TaNBr (P-3m1) / PBE+D3(BJ) / average volume per atom: 17.3 Å^3/atom
stannic oxide (P4<sub>1</sub>2<sub>1</sub>2, No. 92), at 6 GPa / GGA-PBE / average volume per atom: 12.2 Å^3/atom [experiment: SnO2 (P42/mnm) at ambient pressure: volume = 11.92 Å³/atom (diffraction)]
PtNi<sub>3</sub>GeSi<sub>3</sub> (Pm, No. 6), biaxial ε<sub>∥</sub> = +2%, (001) plane / MACE-MPA-0 (machine-learned potential) / average volume per atom: 13.5 Å^3/atom
lead ruthenium hafnium oxide PbRu<sub>2</sub>HfO<sub>6</sub> (P4/mmm, No. 123) / DFT-LDA / average volume per atom: 11.3 Å^3/atom
ferric oxychloride (P2/c, No. 13), uniaxially strained by -1% along [100] / rVV10 / average volume per atom: 16.2 Å^3/atom [experiment: unstrained FeOCl (Pmmn): volume = 16.47 Å³/atom (diffraction)]
Cr<sub>4</sub>CN<sub>3</sub> (Pmmm, No. 47) / MACE-MPA-0 (machine-learned potential) / average volume per atom: 8.3 Å^3/atom
gallium aluminum nitride GaAl<sub>3</sub>N<sub>4</sub> (Pm, No. 6), ordered Pm structure with 33% unlike-atom pairs / GGA-PBE / average volume per atom: 10.9 Å^3/atom
CoAg2Cu2 (R3m), +1% biaxial strain in the (0001) plane / GGA-PBEsol / average volume per atom: 13.6 Å^3/atom
barium titanium zirconium oxide Ba<sub>2</sub>TiZrO<sub>6</sub> (P4/mmm, No. 123) / GGA-PBEsol / average volume per atom: 13.6 Å^3/atom
CuPt-ordered InGaSb<sub>2</sub>, at 1 GPa / DFT-LDA / average volume per atom: 30.2 Å^3/atom
GaB2N3 (R32) / rVV10 / average volume per atom: 11.1 Å^3/atom
lead calcium tin oxide PbCaSn<sub>2</sub>O<sub>6</sub> (P4/mmm, No. 123) / MACE-MPA-0 (machine-learned potential) / average volume per atom: 13.7 Å^3/atom
CdAlS<sub>2</sub>Cl (P2/m, No. 10), at 3 GPa / r2SCAN+D3(BJ) / average volume per atom: 21.2 Å^3/atom
TaSTe (P-6m2) / rVV10 / average volume per atom: 23.5 Å^3/atom
Ge<sub>5</sub>S<sub>2</sub>Se<sub>3</sub> (R-3m, No. 166) / PET-OMat-S (machine-learned potential) / average volume per atom: 21.7 Å^3/atom
trigonal Se (P3221) / PET-OMAD-S+D3(BJ) (machine-learned potential) / average volume per atom: 22.4 Å^3/atom [experiment: volume = 27.26 Å³/atom (diffraction)]